First-principles data

As measured, CuAl2 (I4/mcm) has a volume of 14.96 Å³/atom (diffraction). Within PET-OMAD-S (machine-learned potential), CuAl2 (space group Immm, No. 71) is found to have an average volume per atom of 14.2 Å³/atom.
Within SCAN, NbZrCSi (space group R3m, No. 160) is found to have a density of states within about 0.2 eV of the Fermi energy of 0.634 states/eV per atom and an avg. Fermi velocity v_F of 3.865 10⁵ m/s.